Computed values

At the the study of a defect (r²SCAN, against HSE06's band edges) level, a Cl_i center in Sc2O3 (space group R-3c) shows a formation energy of the defect with the Fermi level at mid-gap, under growth conditions that favour it of 4.88 eV and an interstitial E_f at EF = Eg/2 (elemental chemical potential) of 3.68 eV.
According to r²SCAN+rVV10, the (010) surface of HfGeTe4 (space group Cmc21) has an ionization energy of 4.83 eV.
According to r2SCAN meta-GGA, GdPd2In (space group Fm-3m) has an incompressibility of 110 GPa.
According to r2SCAN meta-GGA, PrAlTeO6 (space group P-31c) has a ρ_calc of 5.65 g/cm3 and a decomposition energy ΔEd (compound minus competing phases) of -18 meV/atom.
According to r2SCAN meta-GGA, the (001) surface of Y2ThCo (space group Pnma) (remark: perhaps lowered by a distortion) has a surface energy per unit area of 1.16 J/m^2.
Measurements on Pt3Si (C2/m) find a density of 17.56 g/cm³ (α, low-temperature, GePt3 type). According to r2SCAN meta-GGA, monoclinic Pt3Si has a ρ_calc of 17.10 g/cm3, a decomposition energy ΔEd (compound minus competing phases) of 72 meV/atom, a cohesive energy of 5.96 eV per atom and a N(EF) of 0.16 per eV per atom.
According to r2SCAN meta-GGA, Pb2SiO6 (space group C2/c) has an incompressibility of 43 GPa.
In the lab, CaMoO4 (I41/a) shows a band gap of 4.5 eV (tetragonal scheelite, single crystal, optical absorption). At the HSE06 hybrid DFT level, scheelite-type CaMoO4 (space group I41/a) shows a calculated smallest direct gap of 4.85 eV.
At the r2SCAN meta-GGA level, Zr4BN3 (space group R-3m) shows a mean specific surface energy of the Wulff polyhedron of 1.496 J/m^2, a largest {hkl} Wulff area fraction of 98 %, a flatness of the minimum-surface-energy crystal shape of 1, a degree of elongation of the equilibrium particle shape of 1, a Wulff shape sphericity Ψ of 0.81 and a 5 nm particle formation energy of -1.423 eV per atom.
According to r2SCAN meta-GGA, a (101)-oriented Ti4Mo2Si5 surface (space group Ibam) has a WF of 4.05 eV.
According to r²SCAN+rVV10, the (112) surface of CaPtGa4 (space group Cmcm) has a WF of 4.09 eV.
In the lab, LiNbO3 (R3c) shows a band gap of 4.0 eV (approximate value). According to r2SCAN meta-GGA, ilmenite LiNbO3 has a calculated bandgap energy of 4.42 eV.
At the r²SCAN+rVV10 level, Ba3Cd2In3 (space group Cmcm) (remark: the magnetic order is undecided) shows a maximum local moment m_max of 0.06 Bohr magnetons, a μ_0M_s of 0.02 T and a modulus of the electron spin polarization P(EF) of 3 %.
At the r²SCAN+rVV10 level, a (0001)-oriented NaYbSe2 surface (space group R-3m) shows a WF of 3.28 eV.
According to HSE06 hybrid DFT, RbBiSe2 (space group R-3m) has a calculated bandgap energy of 1.71 eV.
According to r2SCAN meta-GGA, a (110)-oriented La2Pt3Ge surface (space group Pmm2) has a WF of 3.29 eV.